First-principles data

When beta-Si3N4 [P63/m] (started as P63/m) is calculated with non-SCC DFTB (tight binding), the V/N is 10 Å^3/atom. Measurements on it find a volume of 10.40 Å³/atom (295 K, diffraction).
When WMoS2Se2 [P3m1, No. 156] (+2% [11-20] uniaxial strain, lateral dimensions fixed) is calculated with GFN1-xTB (tight binding), the calculated electronic band gap is 0.9 eV. When WMoS2Se2 (alloy, P63/mmc) is measured, the optical gap is 1.74 eV (nanostructure, UV-Vis absorbance).
When IrCo3GeSi3 [R3, No. 146] (at 5 GPa) is calculated with PBE, the lattice parameter along the a axis is 6.394 Å, the lattice parameter c is 7.945 Å, the mass density is 9.313 g/cm3, the mean NN distance is 2.351 Å, the shortest Si nearest-neighbour distance is 2.338 Å and the longest Si–neighbour distance in the first coordination sphere is 2.939 Å.
We ran SevenNet-l3i5 (machine-learned potential) on Cu3O2Se [P-6m2, No. 187] (remark: without LO-TO splitting) and found that its highest optical phonon frequency at Γ is 560 1/cm.
When Y6SiC2Pb [P4/mmm, No. 123] is calculated with LDA, the formation energy is -0.6 eV per atom.
When L12 MnNi3 [Pm-3m, No. 221] is calculated with PET-OMat-S (machine-learned potential), the V/N is 11 Å^3/atom. As measured, it has a volume of 11.60 Å³/atom (diffraction).
We ran PBEsol on TlInAs2 [P4/mmm, No. 123] and found that its lattice parameter along the a axis is 3.768 Å, its lattice parameter c is 6.767 Å, its mass density is 8.107 g/cm3 and its mean NN distance is 2.860 Å.
When ordered Sc0.5Al0.5N [R-3m, No. 166] (biaxial ε_∥ = +1.2%, (10-10) plane) is calculated with PBE, the V/N is 10 Å^3/atom.